Calculated properties

tetragonal HgBiAlTe<sub>4</sub> (#82) by HSE06@PBE -> computed band gap 0.48 eV
monoclinic GaAl<sub>3</sub> (#12), (001)-plane biaxial strain: -1.5% by PET-OMAD-S (machine-learned potential) -> energy difference ΔE with respect to the unstrained lattice 2.220 meV/atom, average in-plane stress (tensile positive) -1.506 GPa
CuIn (Pm-3m) by DFT (PBEsol) -> E<sub>f</sub> 0.12 eV per atom
monoclinic Sc<sub>2</sub>InAlN<sub>4</sub> (#10), (010)-plane biaxial strain: -1% by PET-OMAD-S (machine-learned potential) -> mean atomic volume 10.7 Å³ per atom
rhombohedral elemental antimony (#166), uniaxial strain ∥ [11-20]: +0.5% by DFT (r2SCAN) -> energy difference ΔE with respect to the unstrained lattice 0.159 meV/atom, applied uniaxial stress (σ > 0 for tension) 0.301 GPa
orthorhombic OsFe<sub>3</sub>B<sub>8</sub> (#38) by DFT (r2SCAN) -> E<sub>f</sub> -0.13 eV per atom
B1 yttrium monoarsenide, uniaxial strain ∥ [001]: -2.25% by CHGNet 0.3.0 (machine-learned potential) -> wavenumber of the lowest-lying optical phonon at the Brillouin zone centre (negative if imaginary) 117.3 1/cm
orthorhombic InAl<sub>3</sub>P<sub>2</sub>As<sub>2</sub> (#25), uniaxial strain ∥ [100]: -0.8% by GLLB-SC -> average electron effective mass 0.32 m₀
cubic SrNbO<sub>3</sub> by RPBE (remark: doubtful: it includes the strain energy of another functional's geometry) -> E<sub>f</sub> -2.74 eV per atom
tetragonal CdZnO<sub>2</sub> (#115), (001)-plane biaxial strain: +1.2% by DFT (PBEsol) (remark: without LO-TO splitting) -> maximum zone-center phonon frequency (no LO-TO splitting) 485 1/cm
trigonal Te (P3121), -3% biaxial strain in the (0001) plane by PBEsol+D3 -> energy difference ΔE with respect to the unstrained lattice 11.38 meV/atom, average in-plane stress (tensile positive) -1.942 GPa
orthorhombic TaNbC<sub>2</sub> (#25), in the TaNbN<sub>2</sub> lattice by r2SCAN+rVV10 -> DOS near E<sub>F</sub> (about ±0.2 eV) 0.709 states/eV per atom, mean Fermi velocity ⟨v<sub>F</sub>⟩ 4.005 10⁵ m/s
orthorhombic NbSe<sub>2</sub>F (#38) by DFT (PBEsol) -> length of lattice vector a 4.114 Å, lattice parameter b 9.912 Å, lattice constant c 10.45 Å, ρ<sub>calc</sub> 4.206 g cm⁻³, mean nearest-neighbour distance 2.231 Å, minimum distance from Se to its nearest neighbors 2.355 Å
Y2TiAlO6 (P4/mmm) by RPBE -> DOS near E<sub>F</sub> (about ±0.2 eV) 0.315 states/eV per atom
double perovskite Cs₂NaBiI₆, +1.5% biaxial (111) strain at constant perpendicular cell length by DFT (PBE) -> energy difference ΔE with respect to the unstrained lattice 1.506 meV/atom, average in-plane stress (tensile positive) 0.339 GPa
GaAlP2 (P-4m2) by PET-MAD-S 1.6 (machine-learned potential) -> mean atomic volume 20.4 Å³ per atom
monoclinic Ge<sub>4</sub>Sn (#12) by DFT-LDA -> E<sub>f</sub> 0.03 eV per atom
6H-carborundum, uniaxial strain ∥ [0001]: +1.5% by r2SCAN+D3(BJ) (remark: doubtful: the k-points may have missed a band edge, or a crossing of bands) -> average electron effective mass 0.61 m₀; vs expt.: unstrained SiC (6H, P63mc): electron mass = 0.61 m_e
cubic Au<sub>4</sub>InSb (#216) by DFT (PBEsol) -> mean atomic volume 20.2 Å³ per atom
rhombohedral Ta<sub>4</sub>WC<sub>5</sub> (#166) by DFT (PBEsol) -> length of lattice vector a 3.130 Å, lattice constant c 38.27 Å, ρ<sub>calc</sub> 14.85 g cm⁻³, mean nearest-neighbour distance 2.207 Å
hexagonal MnWSn (#194), in the MnFeSn lattice by DFT (PBEsol) -> DOS near E<sub>F</sub> (about ±0.2 eV) 0.602 states/eV per atom, degree of spin polarisation around E<sub>F</sub> -0.65 %, largest local magnetic moment (spin contribution) 2.081 μB
Cd<sub>2</sub>SeTe, freestanding sheet by HSE03 -> computed band gap 0.00 eV
wurtzite indium monoantimonide, +1.5% shear deformation between [0001] and [11-20] by PBE+D3(BJ) (remark: without LO-TO splitting) -> maximum zone-center phonon frequency (no LO-TO splitting) 177 1/cm; vs expt.: unstrained InSb (F-43m): highest zone-centre phonon = 179.5 cm⁻¹ (300 K, THz-TDS and far-FTIR reflectivity)
AuCu3-type YSn<sub>3</sub> by DFT (PBE) (remark: doubtful) -> DOS near E<sub>F</sub> (about ±0.2 eV) 0.510 states/eV per atom, mean Fermi velocity ⟨v<sub>F</sub>⟩ 6.882 10⁵ m/s